Calculated properties

scalar-relativistic ωB97M-V run on isolated neutral O–Zr diatomic system, head-on impact, CM-frame energies, lowest electronic state obtained (remark: not checked against measurements) finished: distance of closest approach (at 1000 eV) = 0.4327 Å, distance of closest approach (at 3000 eV) = 0.2817 Å
PBEsol ΔSCF on HSE06 geometries run on SiO2 on the (0001) and (000-1) surfaces of 4H-SiC, O atom (bonded to 1 H at 1.03 Å and 2 Si at 1.74 to 1.82 Å; 2.8 Å from the defect's centre; 1.0 Å into the amorphous SiO2 from the interface at the Si face (0001) of 4H-SiC) at interstitial H (charge +1; 3.8 Å into the amorphous SiO2 from the interface at the Si face (0001) of 4H-SiC) in a stack (remark: atoms' shifts narrowly missed their lab check; one small model of the interface; a bond of the stack has broken) finished: core-level O 1s binding-energy shift (relative to the mean line inside the amorphous SiO2 without the defect) = 1.93 eV, initial-state part of the O 1s shift (relative to the mean line inside the amorphous SiO2 without the defect) = 2.53 eV, final-state (screening) part of the O 1s shift (relative to the mean line inside the amorphous SiO2 without the defect) = -0.60 eV
ωB97M-V//ωB97X-D3(BJ) run on gaseous MnCl⁺, cation of: manganese monochloride finished: ground-state spin multiplicity = 6
r²SCAN-D4//ωB97X-D3(BJ) run on La–F bond scission on electron attachment to gas-phase LaF giving La⁻ and neutral F (remark: not checked against measurements; an atom's spin-orbit lowering may be too small) finished: thermochemical threshold energy at 0 K = 6.20 eV
r²SCAN+rVV10 run on HfF4 adsorbed on the clean m-WO3(001) surface, non-dissociative adsorption, θ = 0.92 nm⁻² (remark: partly dissociated, with a bond stretched by over 18%) finished: deformation energy of the surface = 1.82 eV, deformation energy of the adsorbate = 2.99 eV, interaction energy of the deformed adsorbate and surface = -6.87 eV, nonlocal dispersion term of the adsorption energy = -0.59 eV, zero-point energy change on adsorption = 0.05 eV, highest harmonic wavenumber of the adsorbate = 670 cm-1
r²SCAN+rVV10 run on a-SiN:H ([H] = 20 at.%, cell composition Si44N62H26), reaction Si-H + H2O → Si-OH + H2 of one molecule with one Si-H bond, at one 1.48 Å bond picked for a low product, with the attacked Si bonded to 1 H and 3 N, and the leaving H to 1 Si, with the molecule beside it, before it reacts (remark: the glass is a bond-switching model) finished: distance from the attacked Si to the leaving H = 1.48 Å, distance from the attacked Si to the molecule's O = 3.72 Å, distance from the molecule's O to the transferred H = 0.97 Å, distance from the leaving H to the transferred H = 2.69 Å
DFT-PBEsol run on perovskite SrTiO3 with 1 La and 1 Na both substituting for Sr per 8 formula units, lowest-energy configuration found, zero stress, space group C2, pseudocubic axes with a ≤ b ≤ c (remark: not checked against measurements; functionals disagree on whether it's polar; the cell is polar, so this may be a frozen ferroelectric's response; omits the quantum motion that keeps real SrTiO3 non-polar; includes local shifts around the defects) finished: ionic polarization from formal charges = 9.8 μC/cm²
transition-state theory on r²SCAN+rVV10 run on Si(100)-(2×1), with one H on each dimer atom, reaction [C4H9O3P]H* + MoCl5 → [C4H9O3P]MoCl4* + HCl at a full inhibitor layer of butylphosphonic acid (bound by BuPO3H2 + H* → PC4H10O3* + H2; 5.1 per nm²), less one molecule per cell,, 1.18 nm² cell, gas at 10 Pa (remark: not checked against measurements; from a constrained structure, not a true saddle; the true top may be higher; with estimated vibrations) finished: Arrhenius activation energy of the reaction from the adsorbed state (400 °C) = 0.68 eV, log10 of the prefactor of the reaction from the adsorbed state in s⁻¹ (400 °C) = 12.7, log10 of the rate constant of the reaction from the adsorbed state in s⁻¹ (400 °C) = 7.7, log10 of the reaction probability per collision (400 °C) = -4.9
scalar-relativistic r²SCAN run on isolated neutral Cr–Zr diatomic system, head-on impact, CM-frame energies, lowest electronic state obtained (remark: not checked against measurements) finished: distance of closest approach (at 300 eV) = 0.799 Å, distance of closest approach (at 1000 eV) = 0.582 Å, distance of closest approach (at 3000 eV) = 0.4016 Å
r²SCAN on HSE06 geometries run on 4H-silicon carbide, copper-for-silicon substitution (CuSi), 4H polytype, charge -1, spin 1, on the hexagonal site of Si, about C3v symmetry, nucleus: C with 4 Si at 1.88 to 1.90 Å, 4.76 Å from the atom with the most spin, mean of 6 alike (remark: not fully relaxed) finished: net spin on the atom (in its Voronoi cell) = 0.036 electrons
transition-state theory with Eckart tunneling on PW6B95-D3(BJ)//ωB97X-D3(BJ) run on the gas-phase abstraction AlH(CH3)2 + H → AlH(CH2)(CH3) + H2 finished: log10 of the rate constant in cm³ molecule⁻¹ s⁻¹ (100 °C, high-pressure limit) = -13.3, log10 of the rate constant in cm³ molecule⁻¹ s⁻¹ (200 °C, high-pressure limit) = -12.8, log10 of the rate constant in cm³ molecule⁻¹ s⁻¹ (300 °C, high-pressure limit) = -12.4, log10 of the rate constant in cm³ molecule⁻¹ s⁻¹ (400 °C, high-pressure limit) = -12.0
r²SCAN+rVV10//rev-vdW-DF2 run on IrSi (Pnma), (201) surface, outer planes as cut: IrSi/Ir/Si/Si at depths of 0.0/0.2/0.6/0.9 Å, axes: 5.6 × 3.3 × 6.3 Å (remark: not checked against measurements) finished: work function = 4.75 eV; vs lab value: IrSi (Pnma): work function 5.08 eV (photoemission in UHV)
transition-state theory on r²SCAN+rVV10 run on low-k organosilicate glass (SiCOH) with a 1:3 CH3:Si ratio (Si30C10O55H30 supercell), one CH4 molecule, bottleneck of one cell, d(center–nearest atom) = 1.69 Å in the unperturbed host, guest–host d_min = 1.99 Å for H···H (remark: not checked against measurements; the glass is a bond-switching model; a lower path may be missing; uncertain by an order of magnitude or more; a real film may be far more permeable) finished: log10 of the permeability in mol/(m s Pa) (that cell's, dilute gas, 25 °C) = -24.7, log10 of the permeability in mol/(m s Pa) (that cell's, dilute gas, 200 °C) = -20.9, log10 of the permeability in mol/(m s Pa) (that cell's, dilute gas, 400 °C) = -18.9
r²SCAN+rVV10//rev-vdW-DF2 run on RhH(PF3)3* ⟶ Rh(PF3)3* + H* at the Si-terminated (011) facet of RhSi (MnP structure type, lattice constants b < a < c) (remark: the same calculation in rev-vdW-DF2 missed its lab check) finished: activation barrier from the adsorbed reactant = 0.04 eV
HSE06 on r²SCAN geometries run on amorphous phase of In-Ga-Zn-O with 1:3:6 cation stoichiometry, In atom (bonded to 4 O; to 5 O without the defect; 2.82 Å from the defect) at an O vacancy (charge 0; the missing O was bonded to 1 In, 1 Ga and 2 Zn; nearest metals Ga at 1.7 Å, Zn at 1.7 Å, Zn at 1.9 Å, In at 2.8 Å and Ga at 3.5 Å) (remark: such values missed their lab check, which had only other elements; a learned potential made the glass) finished: quadrupole coupling C_Q of ¹¹⁵In = 305 MHz
DLPNO-CCSD(T)/CBS//B3LYP-D4 plus ωB97M-V/SMD solvation run on wet-etch step in which aqueous F⁻ breaks the Si-O bond of the SiO2 cluster model SiF3-OSi(OH)3, with 3 extra explicit water molecules and 1 M etchant, via an associative route (remark: this method missed its lab check; no saddle was found, so a constrained structure stands in for it; in ωB97M-V/SMD it lies below a neighboring minimum, so is no barrier from that side) finished: Gibbs energy of the first transition state relative to the separated reactants (Si-F forms, 25 °C) = 13.9 kJ/mol
r²SCAN on PBEsol geometries run on ditungsten nitride (I41/amd), randomly placed Cl atoms on N sites, defect-to-lattice-site ratio 3.1:100, corresponding to 9% of the nitrogen positions (remark: a cell changed shape, which a film might not allow) finished: density of states at the Fermi level = 0.49 states/(eV atom)
HSE06 on r²SCAN+rVV10 geometries run on Sr-doped tetragonal (P42/nmc) HfO2 with Sr on 6.25% of cation sites and compensating vacancies on 3.12% of O sites, in-plane cell vectors of the polar phase's (111) plane scaled by +2% biaxial strain, own orientation of lowest energy, one special quasi-random Hf30Sr2O62 cell (remark: not checked against measurements; the tetragonal cell is distorted, and is tetragonal only on average) finished: computed band gap (counting any defect levels) = 5.85 eV
DFT-r2SCAN run on amorphous In-Ga-Zn oxide (In:Ga:Zn = 1:4:1), 11 O atoms (those within 4 Å of the defect) at an O vacancy (charge +2; the missing O was bonded to 1 In and 2 Ga; nearest metals Ga at 2.6 Å, In at 2.7 Å, Ga at 3.1 Å, Ga at 3.3 Å and Zn at 3.4 Å) (remark: not checked against measurements; a learned potential made the glass; includes a lasting rearrangement of the glass; without the cell's charged background, about 0.2 eV higher per unit of positive charge) finished: mean initial-state O 1s binding-energy shift (relative to the same atoms without the defect) = 0.11 eV
r²SCAN+rVV10 with HSE06 band edges run on 2H-molybdenum diselenide (P63/mmc), magnesium-for-molybdenum substitution (MgMo), under the most favourable growth conditions for the dopant, Δμ_Mg = -2.88 eV and Δμ_Mo = -2.13 eV relative to the elemental phases (remark: a lower state may be missing; not checked against measurements) finished: formation energy with Fermi level at valence band top (charge -3) = 6.29 eV
r²SCAN+rVV10 run on monolayer HfSe2 on a polar monolayer of α-In2Se3-type Ga2Se3, 1×1 on 1×1 cells, the polar layer strained to fit, the polar layer's dipole towards HfSe2, which lies on its fourfold side (remark: not checked against measurements; rough, as the gap is nearly or fully closed) finished: valence band maximum relative to the vacuum above (at 0.28 of the way from Γ to M) = -5.054 eV, share of the valence band maximum on layer 1 from the bottom = 100 %, share of the valence band maximum on layer 2 from the bottom = 0.00 %, conduction band minimum relative to the vacuum above (at M) = -4.989 eV, share of the conduction band minimum on layer 1 from the bottom = 1 %, share of the conduction band minimum on layer 2 from the bottom = 99 %
DFT-r2SCAN run on fluorine-on-oxygen substitutional defect in InGaZnO4 (amorphous, low density, 5.53 g/cm³), charge -1, as a fluoride ion, with two electrons trapped near it, with F bonded to Zn at 1.92 Å, Zn at 2.03 Å (remark: a learned potential made the glass; in a larger cell the conduction band may take its electrons) finished: highest harmonic wavenumber of the defect's atoms, with the host held = 391 cm-1, Bader charge of that F = -0.77 e
HSE06 (partly with r²SCAN force constants) + T-matrix and Boltzmann transport run on boron nitride (F-43m), vacancy on N's site, defects of charge +1 at 1 × 10²⁰ cm⁻³, no scattering by free electrons or holes (remark: the same calculation in r2SCAN missed its lab check on dopants that give free carriers; the defect's scattering is probably a little low; from a small supercell, whose images affect the defect strongly; a lower structure may have been missed; this charge state may not be the stable one) finished: reduction of the lattice thermal conductivity at 300 K = 52 %, added thermal resistivity at 300 K = 1.2 m K/kW
binary-encounter-Bethe (BEB) theory on Hartree-Fock orbitals with an ωB97M-V threshold run on gaseous ZrCl3(OiPr), name: trichloro(isopropoxo)zirconium (remark: not checked against measurements; Hartree-Fock's electronic state may differ from DFT's) finished: total electron-impact ionization cross section at 100 eV = 21.3 Å², total electron-impact ionization cross section at 200 eV = 16.9 Å², total electron-impact ionization cross section at 500 eV = 9.95 Å², total electron-impact ionization cross section at 1000 eV = 6.03 Å²
r²SCAN-D4//PBE0-D3(BJ) run on gas-phase reaction Ge2H6 + NH3 → GeH3(NH2) + GeH4 (remark: not checked against measurements) finished: reaction enthalpy at 298 K = 35.6 kJ/mol
ωB97M-V//ωB97X-D3(BJ) run on Cl⁻ + CHFI dissociation channel of the weakly bound gas-phase adduct CHFClI⁻ (remark: not checked against measurements) finished: dissociation energy at 0 K = 1.20 eV
r²SCAN+rVV10 run on clean AlN(10-10), neutral Be atom on Al's site, 1.23 nm² cell (remark: this method missed its lab check; a carrier lies partly on the slab's underside; includes a rearrangement of the surface; may include the trapping of the dopant's carrier) finished: segregation energy from the sixth atomic layer to the second atomic layer (negative if favourable) = -0.51 eV, segregation energy from the sixth atomic layer to the fourth atomic layer (negative if favourable) = -0.29 eV
optB88-vdW//r²SCAN+rVV10 run on bare copper(111), reaction Ru(tmm)(CO)3 → Ru(tmm)(CO)2* + CO* (Ru(tmm)(CO)3 = tricarbonyl(trimethylenemethane)ruthenium) at a full inhibitor layer of 2,2,6,6-tetramethyl-3,5-heptanedione (enol) (bound by Hthd → C11H19O2* + ½ H2; 1.3 per nm²), less one molecule per cell,, 1.48 nm² surface unit cell (remark: not checked against measurements; an unconfirmed saddle; the inhibitors move aside, over an unknown barrier) finished: transition-state energy (relative to the separated reactants) = -0.25 eV, activation barrier (from the adsorbed state) = 0.49 eV, shift of the transition-state energy by the inhibitor (inhibited less uninhibited surface, each at its best site) = -0.21 eV
PBEsol + defect scattering theory run on AlOs (Pm-3m), interstitial nitrogen atom (N_i) (remark: not checked against measurements; spin-orbit coupling would change it) finished: residual resistivity in the dilute limit = 3.53 μΩ cm per at.%
DFT (LDA) run on calcium- and titanium-codoped wurtzite AlN, with 8.33% and 8.33% of cation sites occupied, respectively, (0001) thin film under +3% biaxial strain, one quasirandom Al40Ca4Ti4N48 supercell (remark: the same calculation in r2SCAN+rVV10 missed its lab check) finished: electromechanical coupling kt² = 25.3 %
optB88-vdW//r²SCAN+rVV10 run on bare cobalt(0001), reaction aniline → C6H6N* + H* (by C-H scission), 0.84 nm² surface unit cell (remark: r2SCAN+rVV10 missed its lab check on barriers) finished: activation barrier (from the adsorbed state) = 1.00 eV, transition-state energy (relative to the separated reactants) = -0.62 eV
PBEsol ΔSCF on HSE06 geometries run on amorphous HfO2 film on amorphous Al2O3, O atom (bonded to 1 Al at 1.84 Å and 2 Hf at 2.08 to 2.12 Å; 2.8 Å from the defect's centre; 1.7 Å into the amorphous HfO2 from the interface) at an O vacancy (charge +1; spin moment 1 μB; 3.1 Å into the amorphous HfO2 from the interface) in a stack (remark: atoms' shifts narrowly missed their lab check; one small model of the interface; the mean of any spin-split line) finished: core-level O 1s binding-energy shift (relative to the same atom without the defect) = 0.24 eV